Computed values

Calculations on an isolated sheet of LiBiCl2Br2 (Cmmm) (1L) with PBE0@PBE yield an electron affinity of 3.06 eV. With r2SCAN meta-GGA, we obtain for a gold substitutional on palladium (Au_Pd) (next to 5 Pd and 5 Ti) in Ti3Pd5 (P4/mmm) (1-in-20 replacement) (remark: doubtful: it includes the strain energy of another functional's geometry) a substitution energy of 0.09 eV. Calculations on the (010) facet of SnGe2Te3 (Cm) (8.5-Å-thick slab) with PET-MAD-S 1.6 (machine-learned potential) yield a surface energy of 0.24 J/m2. Calculations on ordered Ga0.6Al0.4P0.8As0.2 (Cm) with DFT-LDA yield a calculated widest gap near the Fermi level of 1.397 eV and a calculated gap between filled and empty levels of 1.397 eV. With DFT-LDA, we obtain for a (001)-cut slab of NaHg (approximately 8 Å thick, with Ga on the outermost Hg sites) a density of states within about 0.2 eV of the Fermi level of 0.808 states/eV per atom. Calculations on CoAl2 (P-3m1) with DFT-LDA yield a density of states within about 0.2 eV of the Fermi level of 0.682 states/eV per atom, a mean Fermi velocity of 4.131 10⁵ m/s, a spin polarisation near the Fermi level of 0.39 % and a largest spin moment on one atom of 0.282 μB. Calculations on TiGeN2O (Cm) with DFT (PBEsol) yield an energy of formation of -1.20 eV/atom. With DFT (PBE), we obtain for the (110) surface of Ti2SiGe (P2/m) (4.5 Å film) a surface energy of 1.18 J/m2. Calculations on the neutral gallium vacancy (V_Ga) (site 3 of 4) in Ga4Al3As7 (Cm) (42-site supercell) with DFT (PBE) yield a largest spin moment on one atom of 0.117 μB. Calculations on the neutral oxygen vacancy (V_O) (site 4 of 4) in ordered Ba0.5Sr0.5TiO3 (P4mm) (30-site supercell) with PBE+U yield a net spin moment of the cell of 2 μB and a largest spin moment on one atom of 0.430 μB. With DFT-LDA, we obtain for a gallium substitutional on silicon (Ga_Si) (next to 4 Si) in ordered Si0.5Ge0.5 (P-3m1) (-1.2% equibiaxial strain parallel to (0001), Ga doping level 6.25%) a calculated widest gap near the Fermi level of 0.222 eV and a calculated gap between filled and empty levels of 0.000 eV. In the lab, Si0.5Ge0.5 (alloy, amorphous) shows an optical gap of 1.43 eV (film, hydrogenated a-Si,Ge:H, about 50 at.% Ge, magnetron sputtered, Tauc plot). Calculations on TaNbN (P3m1) with MACE-MPA-0 (machine-learned potential) (remark: without LO-TO splitting) yield a top optical phonon of 529 cm-1. Calculations on hübnerite (manganese(II) tungstate) with DFT (PBEsol) yield a lattice constant a of 4.734 Å, a lattice constant b of 5.713 Å, a lattice constant c of 4.983 Å, a density of 7.465 g/cm³, a mean distance to the nearest neighbour of 1.897 Å and a β of the conventional cell of 91.16 °. Experiment gives MnWO4 (P2/c) a = 4.823, b = 5.753, c = 4.992 Å (monoclinic wolframite, 1.5 K, diffraction, on the paper's own axes) and a density of 7.1 g/cm³ (huebnerite). With MACE-MPA-0 (machine-learned potential), we obtain for Au2Cu2InSn3 (P3m1) an energy of formation of -0.12 eV/atom. With DFT (PBEsol), we obtain for Na2Ag3Cl5 (C2/m) a shortest distance between two atoms of 2.708 Å. With DFT-LDA, we obtain for Sn substituting for Al (next to 8 Al and 4 Ti) in TiGaAl (I-4m2) (1 in 8) a density of states within about 0.4 eV of the Fermi level of 0.484 states/eV per atom.